Simulation summary

- Ba2Cu2Cd2Te5 [P1, No. 1], under an applied pressure of 1.5 GPa: DFT-PBEsol electron effective mass m* 0.34 m₀
- USiS [P4/nmm, No. 129]: DFT-PBEsol enthalpy of formation -0.98 eV per atom
- hexagonal SrNiO3 [P6_3/mmc, No. 194], under an applied pressure of 9 GPa: hybrid DFT (HSE06) computed band gap E_g 3.03 eV
- Mg2HgSe2Te [Cm, No. 8]: CAM-B3LYP computed band gap E_g 4.54 eV
- Li2CdSiTe4 [P1]: DFT (r2SCAN) electron effective mass m* 0.95 m₀
- BaLi2Si [P6_3/mmc, No. 194]: vdW-DF3-opt2 (remark: doubtful: it includes the strain energy of another functional's geometry) enthalpy of formation -0.27 eV per atom
- ZrMn6GaSi5 [P-6m2, No. 187]: DFT (r2SCAN) computed band gap E_g 0.00 eV
- CrRu3 [Pm-3m], +1.6% uniaxial strain along [001]: vdW-DF-cx electronic density of states near the Fermi level (within about 0.2 eV) 1.075 states/eV per atom, Fermi-surface average of v_F 4.358 10⁵ m/s, strain energy E_s 3.159 meV/atom, stress along the uniaxial loading direction (positive for tension) 4.441 GPa
- BiVCl6 [R-3, No. 148], +1% uniaxial strain parallel to [0001]: hybrid DFT (HSE06) computed band gap E_g 2.56 eV
- ordered Ga0.625Al0.375Te0.125Se0.875 [P3m1, No. 156], under an applied pressure of 1.5 GPa: rev-vdW-DF2 volume per atom 24.5 Å³/atom
- B19 VPt [Pmma, No. 51], under an applied pressure of 5 GPa: DFT-PBEsol volume per atom 13.6 Å³/atom; vs measured: VPt (P4/mmm) at ambient pressure: volume = 14.08 Å³/atom (diffraction)
- Sn3S4Te2 [P3m1, No. 156], under biaxial strain of -1% in the (0001) plane: HSE06+D3(BJ) electronic density of states near the Fermi level (within about 0.2 eV) 0.172 states/eV per atom
- Xe [P6_3/mmc, No. 194], under an applied pressure of 8 GPa: r2SCAN+D3(BJ) volume per atom 37.0 Å³/atom
- In2B4N5P [P3m1]: DFT (LDA) computed band gap E_g 0.00 eV
- ordered ZnGeSb1.5P0.5 [C2, No. 5]: HISS+SOC computed band gap E_g 0.83 eV
- B5PN2Sb2 [I-4m2, No. 119]: PET-OMAD-S (machine-learned potential) bulk modulus 175 GPa
- KMg4PAs2 [P4/mmm]: DFT-PBEsol (remark: doubtful) electron effective mass m* 0.39 m₀
- Ag2CuAu2 [I4mm], on the lattice of Ag2CuIn2: vdW-DF-C09 electronic density of states near the Fermi level (within about 0.2 eV) 0.323 states/eV per atom
- Zr5Zn2C3 [R-3m, No. 166]: PET-MAD-S 1.6 (machine-learned potential) volume per atom 16.1 Å³/atom
- VPtSe4 [C2/m]: N12 magnetization M 0.20 μ_B/atom
- LaBi [P4/mmm, No. 123], under an applied pressure of 6 GPa: hybrid DFT (HSE06) (remark: doubtful) Fermi-surface average of v_F 2.829 10⁵ m/s
- Ir2CoNiAl4 [P4/mmm]: MACE-MPA-0 (machine-learned potential) Hill-averaged shear modulus G_H 101.1 GPa, polycrystalline Young's modulus (Hill) 262.0 GPa, C11 362.9 GPa, C12 113.3 GPa, C13 164.7 GPa, C33 311.9 GPa
- Fr2AsOF5 [I4mm, No. 107], under an applied pressure of 1.5 GPa: hybrid DFT (HSE06) computed minimum direct band gap 5.343 eV
- Ba2PtO2F2 [I4/mmm, No. 139], under biaxial strain of -3.6% in the (110) plane: MACE-MPA-0 (machine-learned potential) strain energy E_s 17.05 meV/atom, average in-plane stress (tensile positive) -4.428 GPa
- MgSiB4 [P6/mmm, No. 191]: PET-MAD-S 1.6 (machine-learned potential) C44 76.06 GPa, isotropic Poisson ratio (VRH) 0.184, v_L (polycrystal) 10.73 km/s, transverse sound velocity v_t of the polycrystalline aggregate 6.677 km/s, Debye temperature (elastic) 1058 K
- β-O [R-3m]: RPA@r2SCAN (remark: doubtful: the result may have an error that comes from the set-up or the analysis) energy difference ΔE with respect to the C2/m phase -33.47 meV/atom
- La2Y3ScSe9 [P3m1, No. 156]: hybrid DFT (HSE06) computed band gap E_g 1.84 eV
- ZnTe [R3m]: optB88-vdW volume per atom 29.1 Å³/atom; vs measured: ZnTe (F-43m): volume = 28.08 Å³/atom (diffraction)
- Pb4CdSe2Te3 [R3m, No. 160]: DFT (r2SCAN) computed minimum direct band gap 1.009 eV
- TaPtSSe3 [P3m1, No. 156]: DFT (r2SCAN) (remark: doubtful: it includes the strain energy of another functional's geometry) enthalpy of formation -0.71 eV per atom
- ordered W0.75Mo0.25O3 [Pmm2, No. 25], under biaxial strain of -0.5% in the (010) plane: DFT (r2SCAN) strain energy E_s 0.648 meV/atom, average in-plane stress (tensile positive) -1.200 GPa
- Mg2Ta2O7 [C2/m]: DFT (r2SCAN) volume per atom 13.5 Å³/atom